- Cd₃BeS₂Te₂ (space group No. 25): HSE06 theoretical direct band gap 1.568 eV
- Sc₂GaAlN₄ (space group No. 82), uniaxially strained by -1.5% along [110]: HSE06 theoretical direct band gap 4.100 eV
- YScO₄ (space group No. 8), -0.5% equibiaxial strain in (001): HSE06 theoretical direct band gap 5.612 eV, hole effective mass (harmonic mean over directions) 1.907 m_e, E(ε) − E(0) 0.596 meV/atom, half-trace of the in-plane stress tensor (compression negative) -1.422 GPa
- Cs₂PdS₂ (space group No. 36), (100) biaxial strain, ε_∥ = -3.6%, ε_⊥ = 0: HSE06 theoretical direct band gap 2.523 eV, half-trace of the in-plane stress tensor (compression negative) -3.060 GPa
- silicon diselenide (SiSe₂) (space group No. 164): B1WC theoretical direct band gap 1.970 eV, median photon energy of the optical transitions 6.046 eV
- Ta2MoO8 (space group Cmm2), +0.8% biaxial strain in the (100) plane: PBE0@PBE theoretical direct band gap 3.890 eV
- SrCaO₂ (space group No. 166), +2% equibiaxial strain in (0001): HSE06 theoretical direct band gap 5.183 eV, hole effective mass (harmonic mean over directions) 0.906 m_e, E(ε) − E(0) 7.830 meV/atom, half-trace of the in-plane stress tensor (compression negative) 4.077 GPa
- InGaB₂As₄ (space group No. 1): PBEsol (remark: doubtful: the gap is so narrow that the bands may be crossed or inverted) theoretical direct band gap 0.183 eV
- Cs₂CoSeSF (space group No. 8): BEEF-vdW theoretical direct band gap 0.970 eV
- Pb₂GeSe₄ (space group No. 11): MS1 theoretical direct band gap 0.990 eV [experimental value: Pb2GeSe4 (I-43d): band gap = 1.42 eV (optical)]
- C₈H₂Cl₄O₄ (space group No. 12), under an applied pressure of 4.5 GPa: rVV10 theoretical direct band gap 3.155 eV
- PbLaPSe (space group No. 160): PBEsol theoretical direct band gap 1.246 eV